First-principles data

| compound | symmetry | case | theory | remark | result | experiment |
|---|---|---|---|---|---|---|
| F₂NpO₂ | R-3m | - | MS0 | - | largest spin moment on one atom 1.068 μB | - |
| Sn₂SrTe₃ | P-3m1 | (11-20) slab, 11.3-Å-thick slab | HISS | doubtful: it includes the strain energy of another functional's geometry | surface energy 0.41 J/m2 | - |
| In₃NiSc₄ | P4/mmm | neutral vacant Sc site (VSc) (13-fold site), cell size N_atoms = 32 | r2SCAN+rVV10 | doubtful | net spin moment of the cell 3.422 μB | - |
| CrMg₆NiO₈ | P4/mmm | neutral antisite Ni on the Mg sublattice (NiMg) (site 2 of 3), cell size N_atoms = 32 | r²SCAN | - | density of states within about 0.4 eV of the Fermi level 0.147 states/eV per atom; spin polarisation near the Fermi level -53.43 %; net spin moment of the cell 12.25 μB; largest spin moment on one atom 3.059 μB | - |
| AgBaZn₂ | R-3m | (11-20) slab, 9.0-Å-thick slab | rev-vdW-DF2 | - | density of states within about 0.2 eV of the Fermi level 0.684 states/eV per atom | - |
| BiSb₃Te₆ | P2₁/m | (010) slab, 8.5-Å-thick slab | HISS | - | ionization energy 5.30 eV | - |
| Ca₂GaIn₈ | P4/mmm | neutral vacant In site (VIn) (site 2 of 3), cell size N_atoms = 33 | PBEsol | doubtful: it relaxed to a cell whose proportions differ from the given one's by over 8% | density of states within about 0.4 eV of the Fermi level 0.472 states/eV per atom | - |
| AsCaPt | P-6m2 | neutral vacant As site (VAs), cell size N_atoms = 24 | PBEsol | doubtful | density of states within about 0.4 eV of the Fermi level 0.482 states/eV per atom | - |
| Al₂IrLa | Cmcm | (001) slab, 7.3-Å-thick slab | PBEsol | - | calculated band gap 0.00 eV | - |
| NiPd₃Sn₆ | P2₁/c | neutral Sn interstitial (Snᵢ), relative to the pure elements, supercell of 40 atoms | optB88-vdW | doubtful: it includes the strain energy of another functional's geometry | formation energy 2.08 eV | - |
| NbSe₂ | P6₃/mmc | Nb-site Bi (BiNb) (site 2 of 2), substituted fraction x = 1/12 | HSE06+D3(BJ) | - | density of states within about 0.4 eV of the Fermi level 0.475 states/eV per atom | - |
| Ca₂GeS₄ | Fddd | (001) slab, 11.3-Å-thick slab | PBEsol | - | ionization energy 6.10 eV | - |
| Ca₂GaPt₄Si₃ | C222 | Si-site As (AsSi) (5-fold site), substituted fraction x = 1/9 | PBEsol | - | lattice constant a 6.108 Å; lattice constant b 5.693 Å; lattice constant c 10.08 Å; mean distance from the doped site to its 5 nearest neighbours 2.585 Å; change in volume per atom 0.554 % | - |
| La₃Ni₂Si₃ | Cmcm | (110) slab, 7.6-Å-thick slab | MACE-MPA-0 (machine-learned potential) | - | surface energy 1.12 J/m2 | - |
| infinite-layer CaCuO₂ | - | Cu-site Ni (NiCu), substituted fraction x = 1/8 | r2SCAN+rVV10 | doubtful: the cells may be in different spin or electronic states, so their differences needn't come from the stated change | substitution energy -0.48 eV | - |
| ZrTi2V2N5 | I4/mmm | (001) surface, 10.6 Å film | r²SCAN | - | mean distance to the nearest neighbour 2.040 Å; distance between the film's outermost nuclei 8.675 Å; shortest distance between two atoms 1.938 Å | - |
| NiTi₂ | I4/mcm | neutral vacant Ni site (VNi), 24-atom host supercell, Ni-rich regime | r2SCAN+rVV10 | - | formation energy 2.16 eV | - |
| MgRh6Si4 | P-6m2 | - | r²SCAN | - | density of states within about 0.4 eV of the Fermi level 0.363 states/eV per atom | - |
| Cu₂STe₂Zr | C2/m | - | MS0 | - | hole mass (harmonic mean over directions) 0.324 m_e | - |
| PbTe₂ | Pa-3 | neutral antisite Pb on the Te sublattice (PbTe), 24-atom host supercell, Pb-rich regime | MACE-MPA-0 (machine-learned potential) | - | formation energy 0.28 eV | - |
| Pd₂S₂Y₇ | Imm2 | - | PBEsol | - | density of states within about 0.4 eV of the Fermi level 0.926 states/eV per atom | - |
| InNiY₂ | P4/mmm | (110) slab, 9.6-Å-thick slab | LDA | doubtful: it includes the strain energy of another functional's geometry | surface energy 1.13 J/m2 | - |
| stannite Cu₂GeMnSe₄ | - | Cu-site Co (CoCu), substituted fraction x = 1/8 | PBEsol+DMFT | - | largest lasting moment of a d shell in the paramagnet 4.343 μB; largest instantaneous moment of a d shell 4.399 μB | - |
| YTiIr2Al | I-4m2 | (100) surface, 4.0 Å film | SOGGA | - | work function 3.86 eV | - |
| AsCr₆N₂P | I-42m | - | PBEsol | doubtful | formation energy -0.50 eV/atom | - |
| Sr₄Zn | I4/m | (101) slab, 14.9-Å-thick slab | r²SCAN | - | work function 2.51 eV | - |
| AsMg₂Ni₃ | R-3m | neutral vacant Ni site (VNi), relative to the pure elements, supercell of 24 atoms | AM05 | doubtful: it includes the strain energy of another functional's geometry | formation energy 1.25 eV | - |
| AsBa₂GaSn | P2₁/m | (010) slab, 4.6-Å-thick slab | PBEsol | - | ionization energy 3.43 eV | - |
| Al₂AuGaLa | Imm2 | (100) slab, 8.6-Å-thick slab | r²SCAN | - | mean distance to the nearest neighbour 2.709 Å; distance between the film's outermost nuclei 6.855 Å; shortest distance between two atoms 2.493 Å | - |
| HfPtSe₆Sn | - | neutral antisite Se on the Pt sublattice (SePt) in a sheet, relative to the pure elements, supercell of 36 atoms | SevenNet-l3i5 (machine-learned potential) | - | formation energy 1.57 eV | - |
| Ca₂Ni₃RhSb₄ | C222 | Ni-site Pd (PdNi) (4-fold site), substituted fraction x = 1/9 | rev-vdW-DF2 | doubtful: it includes the strain energy of another functional's geometry | substitution energy -0.69 eV | - |
| SnNb2O6 | C2/c | Zr substituting for Nb, 12.5% Zr | HSE06 | - | calculated widest gap near the Fermi level 2.090 eV; calculated gap between filled and empty levels 0.000 eV | undoped SnNb2O6 (C2/c): optical gap 2.33 eV (roughly, with about 2.45 eV in most powders from a flux, at an unstated temperature, by diffuse reflectance) |